Computed values

When CoMg2F6 in P4_2/mnm, #136 is calculated with r2SCAN+U (remark: the magnetic order is undecided), the largest atomic moment is 2.65 μB, the magnetisation is 0.35 T and the lead of parallel spins over the best other order is 0.0 meV per magnetic atom. When OsReZr in Cmcm, #63 is calculated with DFT-r2SCAN, the density is 15.20 g/cm³, the energy above competing phases is -1 meV/atom, the cohesive energy is 7.56 eV/atom and the states at Fermi level is 0.92 per eV per atom. We ran r2SCAN+U on CrF3 in P6/mmm and found that its density is 3.05 g/cm³ and its energy above competing phases is 24 meV/atom. When CrF3 (R-3c) is measured, the density is 3.8 g/cm³ (288 to 298 K). We ran DFT-r2SCAN on Cu2GdTlF8 in I422, #97 and found that its largest atomic moment is 6.89 μB, its magnetisation is 0.60 T and its lead of parallel spins over the best other order is 0.0 meV per magnetic atom. When Sc2EuO4 in Cmcm, #63 is calculated with DFT-r2SCAN, the density is 5.86 g/cm³, the energy above competing phases is 24 meV/atom, the cohesive energy is 6.71 eV/atom and the states at Fermi level is 0.26 per eV per atom. When PH3Cl2 in R3m, #160 is calculated with r2SCAN+D4, the net moment is 0.00 μB/atom. We ran a study of an altermagnet's splitting in HSE06 (with r2SCAN+U's k-mesh correction) on CrMn2Cl6 in Pnnm, #58 and found that its mean altermagnetic splitting in HSE06 is 0.129 eV. We ran DFT-HSE06 on LiMnAs in P4/nmm and found that its calculated band gap is 1.49 eV. When Heusler GaNbRu2 in Fm-3m, #225 is calculated with DFT-HSE06, the calculated band gap is 0.07 eV. We ran DFT-PBE on Zn2VO4 in Imma and found that its volume is 10.9 Å³/atom. We ran DFT-HSE06 on BiLuO in P4/nmm, #129 and found that its calculated band gap is 0.00 eV. We ran DFT-PBE on Ru2DySi2 in I4/mmm, #139 and found that its density is 8.36 g/cm³, its energy above competing phases is -152 meV/atom and its states at Fermi level is 0.48 per eV per atom. When LuB3C3 in Pm-3n, #223 is calculated with DFT-r2SCAN, the energy of formation is -0.05 eV/atom. When Dy3InC in Pm-3m is calculated with r2SCAN+rVV10 (remark: 4f moments left out), the net moment is 0.00 μB/atom. We ran the Hubbard-I limit (on PBEsol, with multiplets scaled to measurement) on Tl6Sm7Si2 in Cmmm, #65 and found that its height of the empty 4f level above the Fermi level is 0.64 eV and its valence of the lanthanide in the Hubbard-I limit is 3. When Th2Se3S in Pmn21 is calculated with r2SCAN+rVV10, the net moment is 0.00 μB/atom. When PuCoGa5 in P4/mmm is calculated with DFT-r2SCAN, the volume is 17.1 Å³/atom. We ran PBEsol+DMFT at 600 K, paramagnetic on LaAcTi2O6 in R32 (double counting: following, kelvin: 600) and found that its paramagnet's gap by DMFT is 0.0 eV, its mass enhancement by DMFT is 2.2, its electronic heat capacity coefficient γ by DMFT, per formula unit is 27.5 mJ/(mol K²), its paramagnet's largest lasting local moment along one axis by DMFT is 0.5 μB and its largest instantaneous local moment along one axis by DMFT is 1.34 μB. We ran r2SCAN+U on Mn3O5 in P2/c and found that its calculated band gap is 0.07 eV. When Ba2Lu2O5 in Pmma is calculated with DFT-HSE06, the volume is 17.3 Å³/atom. We ran r2SCAN+U on Co3O4 in Cmmm, #65 and found that its net moment is 0.00 μB/atom. When Mo2Ta3Zr6C9 in I4/mmm, #139 (spin-paired calculation) is calculated with DFT-r2SCAN, the density is 9.06 g/cm³, the cohesive energy is 7.71 eV/atom and the states at Fermi level is 0.32 per eV per atom. When CoMgLa2O6 in P2_1/c, #14 is calculated with r2SCAN+U (remark: the magnetic order is undecided), the net moment is 0.30 μB/atom. We ran DFT-PBE on BaAu2 in Pnma and found that its density is 9.74 g/cm³, its energy above competing phases is 145 meV/atom, its cohesive energy is 3.27 eV/atom and its states at Fermi level is 0.25 per eV per atom.